DFT results

Q: What does AFQMC give for tetragonal TlSe (structure from r2SCAN with the rVV10 vdW correction)?
A: The cohesion energy is 2.81 eV per atom.

Q: What does PBEsol give for CoZr2 (I4/mcm, no. 140)?
A: The a-axis lattice constant is 6.261 Å and the c lattice constant is 5.407 Å.
Experimentally, it has a = 6.366, c = 5.477 Å (tetragonal, X-ray diffraction).

Q: What does HSE06+D3 give for Tl2SeO4 (Pnma, no. 62) (remark: D3 may have made this false)?
A: The calculated minimum direct band gap is 4.94 eV.

Task: estimate the B3LYP result for orthorhombic SiS2 (remark: it relaxed far from the starting structure).
Answer: calculated minimum direct band gap 5.32 eV

Q: What does RPBE give for (NH4)6Sb4(SO4)3F12 (P3) (remark: it relaxed far from the starting structure)?
A: The mean atomic volume is 12.8 Å³/atom.

Task: estimate the LAK result for lawrencite (FeCl2) (R-3m, no. 166).
Answer: mean atomic volume 22.4 Å³/atom
When FeCl2 (R-3m) is measured, the volume is 21.91 Å³/atom (diffraction).

Q: What does r2SCANh give for Ga2BaGe2O8 (P2_1/c, no. 14)?
A: The calculated VBM–CBM gap is 5.09 eV.

Task: estimate the PBE+D3 result for NaBrO3 (P213).
Answer: mean atomic volume 15.1 Å³/atom
In experiments on NaBrO3 (P213), the volume is 15.09 Å³/atom (diffraction).

Task: estimate the PBE0 result for KH3Se2O6 (Pbcn) (on the r2SCAN+rVV10 structure).
Answer: calculated VBM–CBM gap 6.84 eV
As measured, KH3Se2O6 (Pbcn) has an optical gap of 4.88 eV (single crystal, 293 K, optical absorption edge).

Q: What does AM05 give for Fe4CaSb12 (Im-3, no. 204)?
A: The longitudinal wave velocity vl is 4.60 km/s, the shear wave velocity is 2.59 km/s and the T_Debye is 304 K.

Task: estimate the PBEsol result for zircon-type TmPO4.
Answer: a-axis lattice constant 6.800 Å and c lattice constant 5.932 Å
As measured, TmPO4 (I41/amd) has a = 6.829, c = 5.98 Å (xenotime).

Task: estimate the r2SCAN-L result for rutile ZnF2 (P42/mnm).
Answer: ΔHf -2.44 eV per atom
Experimentally, it has a formation enthalpy of -764 kJ/mol (298 K, thermochemical tables).

Task: estimate the revTPSS result for rock-salt SrSe (remark: without LO-TO splitting).
Answer: highest-frequency Γ mode without LO–TO splitting 135 cm⁻¹
When it is measured, the zone-centre TO phonon is 141 cm⁻¹.

Q: What does PBE+D3 give for Hf5Sn3 (P63/mcm)?
A: The a-axis lattice constant is 8.368 Å and the c lattice constant is 5.667 Å.
In the lab, Hf5Sn3 (P63/mcm) shows a = 8.39 Å (Mn5Si3 type).

Q: What does DD-r2SCANH with spin-orbit coupling give for NaIn(TeO3)2 (Pbca) (on the r2SCAN structure)?
A: The calculated minimum direct band gap is 5.35 eV.

Task: estimate the HSE06 with spin-orbit coupling result for Ba2InSbSe5 (Cmc21) (on the r2SCAN+rVV10 structure).
Answer: calculated VBM–CBM gap 1.45 eV
Experimentally, it has an optical gap of 1.92 eV (at an unstated temperature).

Q: What does revPBE give for ReB4 (P6_3/mmc, no. 194)?
A: The K0 is 302 GPa.

Q: What does vdW-DF3-opt2 give for cubic SrGeO3?
A: The calculated minimum direct band gap is 0.85 eV.
Measurements on SrGeO3 (Pm-3m) find a smallest direct gap of 3.5 eV (cubic perovskite).

Q: What does HSE06+D3 give for InGdBa2Te5 (Cmc2_1, no. 36)?
A: The net magnetic moment μ is 0.78 μ_B/atom.

Q: What does RPBE give for SrSeO4 (P2_1/c, no. 14)?
A: The ΔHf is -1.54 eV per atom.
Experimentally, SrSeO4 (P21/c) has a formation enthalpy of -1142.6 kJ/mol (298 K).

Q: What does RPBE give for YNiSi3 (Cmmm)?
A: The a-axis lattice constant is 3.965 Å, the b-axis length is 21.172 Å and the c lattice constant is 3.992 Å.
As measured, it has a = 3.93, b = 21.021, c = 3.96 Å (single crystal, single-crystal X-ray diffraction, on the paper's own axes).

Q: What does PBEsol give for EuSe2 (I4/mcm, no. 140)?
A: The a-axis lattice constant is 6.242 Å and the c lattice constant is 7.497 Å.
In the lab, it shows a = 6.396, c = 7.859 Å (tetragonal, single crystal, 273 K, single-crystal X-ray diffraction).

Task: estimate the rVV10 result for B11 TiAg (P4/nmm).
Answer: mean atomic volume 17.7 Å³/atom
Experimentally, TiAg (P4/mmm) has a volume of 17.17 Å³/atom (diffraction).

Task: estimate the r2SCAN+D4 result for CdHgSBr (Cmmm, no. 65).
Answer: mean atomic volume 27.2 Å³/atom

Task: estimate the LDA result for YVO4 (I41/amd).
Answer: highest zone-center phonon frequency with LO-TO splitting 974 cm⁻¹

Task: estimate the revPBE result for orthorhombic PdGe.
Answer: ΔHf -0.43 eV per atom

Q: What does SCAN give for MnBi2Te4 (R-3m, no. 166)?
A: The ΔHf is -0.22 eV per atom.

Q: What does PBE give for half-Heusler NiDySb?
A: The ΔHf is -0.91 eV per atom.

Q: What does BLYP give for antiferroelectric orthorhombic HfPbO3?
A: The a-axis lattice constant is 6.004 Å, the b-axis length is 11.927 Å and the c lattice constant is 8.350 Å.
Experiment gives it a = 5.858, b = 11.722, c = 8.225 Å (diffraction, on the paper's own axes).

Task: estimate the r2SCAN0 result for Cs2Ba3P4O14 (P2_12_12_1, no. 19) (r2SCAN-optimized structure).
Answer: calculated VBM–CBM gap 7.66 eV

Task: estimate the HSE06 result for orthorhombic FeSe2.
Answer: ΔHf -0.25 eV per atom
As measured, it has a formation enthalpy of -108.7 kJ/mol, or -0.37553 eV/atom (298 K).

Task: estimate the PBE+D3 result for ErSi (Cmcm, no. 63).
Answer: mean atomic volume 20.3 Å³/atom
In the lab, it shows a volume of 20.49 Å³/atom (diffraction).